DFT results

AgYbGe in P-62m, #189 | revPBE | site-resolved spin magnetic moment of Yb: 0.00 μB; vs lab value: ordered moment = 1.62 μB (for Yb, neutron diffraction)